| crystal | space group | case | functional | calculated band gap [eV] | lab value |
|---|---|---|---|---|---|
| t-ZrO2 | - | (100)-oriented surface, 3.6 Å thick film | GLLB-SC | 6.46 | bulk ZrO2 (tetragonal, P42/nmc): band gap 5.8 eV |
| CaMgSi | P-6m2, no. 187 | (11-20)-oriented surface, 11.4 Å thick film | PBE | 0.00 | bulk CaMgSi (Pnma): band gap 0.26 eV (photoemission) |
| Cu3AgI4 | P-43m, no. 215 | - | r2SCAN | 1.65 | - |
| L21 Ni2MnIn | - | - | RPBE | 0.00 | - |
| MgS | P63mc, no. 186 | (10-10)-oriented surface, 7.0 Å thick film | HSE06@PBE | 3.79 | - |
| CdMnSe2 | R3m, no. 160 | (11-20)-oriented surface, 4.3 Å thick film | PBE | 0.70 | - |
| VNi3Te8 | C2/m, no. 12 | free-standing 2D crystal, 2-layer slab | rVV10 | 0.00 | - |
| Al3P2As | P3m1 | (11-20) surface, 9.8 Å film | HSE06 | 1.55 | - |
| ordered ZnSe0.5Te0.5 | P-4m2, no. 115 | - | HSE06@PBE | 1.89 | ZnSe0.5Te0.5 (alloy, F-43m): band gap 2.12 eV |
| Li2VAlO4 | Pmmn, no. 59 | (100)-oriented surface, 10.1 Å thick film | HSE06 | 2.99 | - |
| wurtzite BP | P63mc | (10-10) surface, 8.3 Å film | TPSS | 0.72 | bulk BP (F-43m): band gap 2.0 eV (300 K) |
| TiRuO4 | Cmmm, no. 65 | - | r²SCAN+D3(BJ) | 0.00 | - |
| GeI2 | R-3m | - | HSE06@PBE | 2.60 | GeI2 (P-3m1): band gap 2.59 eV (optical measurement) |
| Mg2CdO3 | I4/mmm, no. 139 | (110)-oriented surface, 6.7 Å thick film | PBE0@PBE | 3.56 | - |
| CaMgF4 | P4/mmm, no. 123 | - | HSE06@PBE | 8.34 | - |
| ordered Sn0.4Ge0.6S0.4Te0.6 | Cm, no. 8 | (010)-oriented surface, 4.1 Å thick film | HSE06@PBE | 1.41 | - |